Calculated properties

tetragonal HfMoN<sub>2</sub> (space group P4/mmm, no. 123) / SevenNet-0 (machine-learned potential) / formation energy: -0.94 eV/atom
CsI (space group Fm-3m), +3% biaxial strain in the (001) plane, other dimensions held / DFT (PBEsol) (remark: without LO-TO splitting) / highest zone-center phonon frequency: 64 cm-1; vs experiment: unstrained CsI (Pm-3m): highest zone-centre phonon 63.7 cm⁻¹ (give or take 1.7)
CdHgZnTe3 (space group Cc) / r2SCAN meta-GGA (remark: doubtful: it includes the strain energy of another functional's geometry) / energy relative to the Cm order with 71% unlike pairs: -0.121 meV/atom
rhombohedral HfVSi<sub>2</sub> (space group R-3m, no. 166), in the HfTaSi<sub>2</sub> lattice / TPSS / theoretical band gap: 0.00 eV
Hg4SSeTe2 (space group Pm) / DFT (PBE) / formation energy: -0.14 eV/atom
orthorhombic TiTaNbN<sub>3</sub> (space group Imm2, no. 44) / rSCAN (remark: doubtful: it includes the strain energy of another functional's geometry) / formation energy: -1.38 eV/atom
Cd3Br4Cl2 (space group P-1), -3.6% biaxial strain in the (100) plane, other dimensions held / MACE-MPA-0+D3(BJ) (machine-learned potential) / energy relative to the unstrained cell: 14.85 meV/atom / mean in-plane stress, positive in tension: -2.610 GPa
hexagonal cadmium selenide, 6 GPa / SevenNet-l3i5 (machine-learned potential) / volume: 26.9 Å³/atom; vs experiment: CdSe (P63mc) at ambient pressure: volume 28.05 Å³/atom (diffraction)
trigonal PbCd<sub>2</sub>SSe<sub>2</sub> (space group P-3m1, no. 164) / PET-OMAD-S (machine-learned potential) / volume: 23.3 Å³/atom
orthorhombic TiAg<sub>3</sub>Al<sub>8</sub> (space group C222, no. 21) / PET-OMat-S (machine-learned potential) (remark: without LO-TO splitting) / highest zone-center phonon frequency: 352 cm-1
orthorhombic Fe<sub>2</sub>CoNi (space group Pmma, no. 51) / DFT (PBEsol) (remark: doubtful) / density of states within about 0.4 eV of the Fermi level: 1.234 states/eV per atom / spin polarisation near the Fermi level: -15.63 %
orthorhombic HfMoSi (space group Ima2, no. 46) / PET-OMAD-S (machine-learned potential) / lowest optical phonon at the zone centre (negative if imaginary): 108.9 cm⁻¹